PBEsol gives the lithium silver zinc germanide Li4Ag2ZnGe in R3m, rhombohedral an average volume per atom of 14.8 Å³ per atom.
In the lab, BP (F-43m) shows a shear modulus of 136 GPa and a Young's modulus of 362 GPa (polycrystal, nanoindentation). CHGNet 0.3.0 (machine-learned potential) gives wurtzite BP in P63mc a Hill-averaged shear modulus G_H of 27.29 GPa, an isotropic Young's modulus in the Voigt–Reuss–Hill (VRH) scheme of 77.25 GPa, a C11 of 196.5 GPa, a C12 of 120.8 GPa, a C13 of 133.1 GPa and a C33 of 198.6 GPa.
GW (G₀W₀@PBE) gives ordered GeS0.2Te0.8 in Cm, monoclinic ((001)-plane biaxial strain: +1.2%) a theoretical lowest direct bandgap of 0.896 eV.
Experimentally, WO3 (P6/mmm) at ambient pressure has a volume of 14.99 Å³/atom (diffraction). MACE-MPA-0 (machine-learned potential) predicts that hexagonal WO3 in P6/mmm (at 3 GPa) has an average volume per atom of 15.4 Å³ per atom.